Calculated properties

Calculations on Pt-site Ag (next to 4 Al and 8 Pt) in ScPt₆Al in No. 123 (on 1 of 24 sublattice sites) with DFT-PBEsol yield a density of states within about 0.4 eV of the Fermi level of 0.524 states/eV per atom.
Calculations on a neutral O vacancy (next to 3 Sc and 1 Zn) in MgSc₄ZnO₈ in No. 160 (supercell of 28 atoms) with DFT-HSE06 yield a mean outward shift of the defect site's first shell of neighbours of -0.056 Å and a largest shift of a host atom of 0.326 Å.
Calculations on MnPt4CoNi3 in Imm2 with DFT-PBEsol yield a density of states within about 0.4 eV of the Fermi level of 1.202 states/eV per atom, a spin polarisation near the Fermi level of -27.92 %, a largest spin moment on one atom of 3.209 μB and an energy of mixing from MnPt4Ni4 and MnPt4Co4 in the I4/mmm structure of 0.117 meV/atom.
Calculations on a two-dimensional (2D) nanosheet of SbGaTe₃ in No. 11 (number of layers: 1) with HSEsol yield a calculated band gap of 0.66 eV.
With DFT-PBEsol, we obtain for the (100) surface of AgCuAl2Se4 in I-42m (5.6 Å film) a calculated band gap of 0.75 eV.
With DFT (LDA), we obtain for BiIn₃Te₆ in No. 11 (remark: doubtful: it includes the strain energy of another functional's geometry) a formation energy of -0.21 eV/atom.
Calculations on the (110) Sc₃Te₄ surface in No. 12 (thickness t = 11.6 Å) with DFT-PBEsol yield a density of states within about 0.2 eV of the Fermi level of 0.509 states/eV per atom.
With DFT-r2SCAN, we obtain for Pd₄AlGaS₆ in No. 1 a density of states within about 0.4 eV of the Fermi level of 0.292 states/eV per atom and an energy of mixing from Pd2GaS3 and Pd2AlS3 in the Cm structure of 0.634 meV/atom.
With HSE03, we obtain for the (112̄0) TiV₂C₂ surface in No. 166 (thickness t = 8.8 Å) (remark: doubtful: it includes the strain energy of another functional's geometry) a surface energy of 3.56 J/m2.
With DFT-HSE06, we obtain for La₃Zn₈GaIn₃ in No. 1 (dopants on nearby sites) a density of states within about 0.4 eV of the Fermi level of 0.336 states/eV per atom.
With DFT (LDA), we obtain for Sr-site Hf in SrRuRhP₂ in No. 119 (on 1 of 5 sublattice sites) a density of states within about 0.4 eV of the Fermi level of 0.498 states/eV per atom.
Calculations on a neutral Ni vacancy (site 2 of 2) in CoPtNi₆ in No. 187 (pure-element reservoirs, 24-atom supercell) with BEEF-vdW (remark: doubtful: it includes the strain energy of another functional's geometry) yield a formation energy of 1.02 eV.
Calculations on Hf5Ru4Co in P4/mmm with PET-OMat-S (machine-learned potential) yield a formation energy of -0.71 eV/atom.
Calculations on a neutral Zn vacancy (3-fold site) in MgZn2WO6 in R3 (40-atom cell) with DFT-PBEsol yield a mean outward shift of the defect site's first shell of neighbours of 0.186 Å and a largest shift of a host atom of 0.194 Å.
With DFT-r2SCAN, we obtain for the (110) La₅AgIn₄ surface in No. 123 (thickness t = 5.2 Å) a mean distance to the nearest neighbour of 3.258 Å, a distance between the film's outermost nuclei of 3.535 Å and a shortest distance between two atoms of 3.053 Å.
Calculations on ScFeIrRh in No. 216 with PET-OMat-S (machine-learned potential) yield a formation energy of -0.46 eV/atom.
Calculations on the (100) surface of TaRhNiZn in I-4m2 (5.8 Å film) with WC yield a surface energy of 2.79 J/m2.
With BEEF-vdW, we obtain for the (112̄0) BaIrNiZn surface in No. 160 (thickness t = 4.3 Å) (remark: doubtful: it includes the strain energy of another functional's geometry) a surface energy of 0.99 J/m2.
Calculations on Ge substituting for C in Hf4SiC2 in P21/m (1 in 8) with MS-B86bl (remark: doubtful: it includes the strain energy of another functional's geometry) yield a substitution energy of 2.31 eV.
With DFT-HSE06, we obtain for a neutral Cu-on-Al antisite in RhCuAl₂ in No. 225 (pure-element reservoirs, 32-atom supercell) (remark: doubtful: it includes the strain energy of another functional's geometry) a formation energy of 0.93 eV.
Calculations on CdCoOS in P4/nmm with DFT (LDA) (remark: doubtful: it includes the strain energy of another functional's geometry) yield a formation energy of -0.70 eV/atom.
Calculations on a (010)-oriented slab of Au₆Ag₅Sn (~9 Å thick ({11-20} of the parent hexagonal lattice)) with DFT-r2SCAN yield a calculated band gap of 0.00 eV.
Calculations on Sc5Bi4Se in I4/mmm with MACE-MPA-0 (machine-learned potential) yield a formation energy of -0.83 eV/atom.
With DFT-PBEsol, we obtain for Ta₃Ru₄Al in No. 166 a bulk modulus of 266 GPa.
With DFT-HSE06, we obtain for the (11-20) surface of Rb2NaMnH6 in P-3m1 (11.9 Å film) an ionization potential of 3.18 eV.
With SG4, we obtain for PtNiAl3 in P21/m a volume of 14.7 Å³/atom.
Calculations on PdPt₃Te₈ in No. 148 with DFT-PBEsol yield a volume of 23.8 Å³/atom.
With GW (G₀W₀@r²SCAN), we obtain for In-site Cu in beta-InSe (on 1 of 16 sublattice sites) (remark: doubtful) a calculated widest gap near the Fermi level of 0.514 eV and a calculated gap between filled and empty levels of 0.514 eV. When InSe (P63/mmc) is measured, the band gap is 1.34 eV (as the energy of the lowest free exciton, at 17 K, by optical absorption, on a single crystal).
With DFT-r2SCAN, we obtain for a neutral Co-on-Ag antisite in CoAgAl₂ in No. 225 (supercell of 32 atoms) a mean outward shift of the defect site's first shell of neighbours of -0.126 Å and a largest shift of a host atom of 0.126 Å.
Calculations on Al-site Si in Ti₃ZnAl₂ in No. 123 (on 1 of 18 sublattice sites) with DFT-HSE06 yield a density of states within about 0.4 eV of the Fermi level of 0.623 states/eV per atom.
With DFT (LDA), we obtain for a neutral Ni-on-Mg antisite (next to 10 Mg, 1 Ni and 1 Sn) in Mg₁₄NiSn in No. 187 (pure-element reservoirs, 32-atom supercell) (remark: doubtful: it includes the strain energy of another functional's geometry) a formation energy of 0.84 eV.
With DFT-r2SCAN, we obtain for Fe substituting for Ta in M-type LuTaO4 in C2/c (1 in 4) a net spin moment of the cell of 3 μB and a largest spin moment on one atom of 2.399 μB.